Compound & Space group & measured & Theory & Modulus of elasticity in shear [GPa] & Elastic modulus [GPa] \\
\hline
Li2MoO4 & Fd-3m & - & r2SCAN+U & 39 & 100 \\
BaLaY4O8 & #38 & - & r2SCAN & 68 & 174 \\
Ca3LaO4 & #221 & - & r2SCAN & 73 & 183 \\
Sc3Zr6C8 & #146 & - & r2SCAN & 134 & 319 \\
Ba3Nb2VO9 & #164 & - & r2SCAN & 99 & 243 \\
NaBaH3 & #62 & - & r2SCAN & 14 & 33 \\
Zr2Cd3 & I4/mmm & - & PBEsol & 29 & 78 \\
HfTaN2 & Pbcm & - & r2SCAN & 185 & 464 \\
cobalt(II,III) oxide & #227 & shear modulus 83.7 GPa (polycrystal, 295 K, resonant ultrasound spectroscopy), Young's modulus 219 GPa (polycrystal, 295 K, resonant ultrasound spectroscopy) & r2SCAN+U & 89 & 235 \\
TiNi6Pt4ZnAl8 & I4/mmm & - & r2SCAN & 79 & 208 \\
Ag2AlF5 & #71 & - & r2SCAN+rVV10 & 24 & 66 \\
Hf2Ga2N & #194 & - & r2SCAN & 73 & 186 \\
Mo4Cr4Mn4Si23 & #5 & - & r2SCAN & 159 & 381 \\
Pt2Ga3Ge & #224 & - & r2SCAN & 20 & 57 \\
MnCo4Ge6 & I-42m & - & r2SCAN & 73 & 188 \\
Ni2PtB3 & #63 & - & r2SCAN & 62 & 174 \\